Task: estimate the Boltzmann equation in r2SCAN result for Mg<sub>2</sub>TiO<sub>2</sub>(BO<sub>3</sub>) (space group Pbam).
Answer: off-diagonal share of the lattice thermal conductivity at 300 K from r2SCAN Boltzmann transport 6.50 % and average phonon linewidth-to-frequency ratio at 300 K from the Boltzmann transport equation with r2SCAN 1.42 %

Task: estimate the DFT-r2SCAN result for Cu<sub>2</sub>InBSe<sub>4</sub> (space group I-4).
Answer: bulk modulus B 75 GPa

Q: What does DFT-HSE06 give for YScSe<sub>3</sub> (space group Cmcm)?
A: The lattice thermal conductivity (LTC) along the highest-LTC direction, HSE06-BTE, 300 K is 3.03 W/(m K).

Q: What does DD-RSH-CAM with spin-orbit coupling give for scheelite-type CaSeO<sub>4</sub>?
A: The calculated E<sub>g</sub> is 8.37 eV.

Q: What does DFT-r2SCAN give for ScAu2 (space group Imma)?
A: The formation energy per atom is -0.67 eV atom⁻¹.
In experiments on ScAu2 (I4/mmm), the formation enthalpy is -250.2 kJ/mol, or -0.8644 eV/atom (high-temperature direct synthesis calorimetry).

Q: What does linear response in PBEsol give for TiNb<sub>3</sub>C<sub>4</sub> (space group Cmmm)?
A: The total EPC strength is 0.64.

Task: estimate the DFT-r2SCAN result for A15 Mo3Ge (space group Pm-3n).
Answer: bandwidth of hyperbolic dispersion 0.00 eV, chroma C* 2, L* 81.2, redness (a*) -1, yellowness (b*) -2 and lowest principal plasma energy 5.81 eV

Q: What does DFT-r2SCAN give for the (102) surface of Ti4Fe2As3 (space group Amm2)?
A: The surface energy is 1.54 J/m².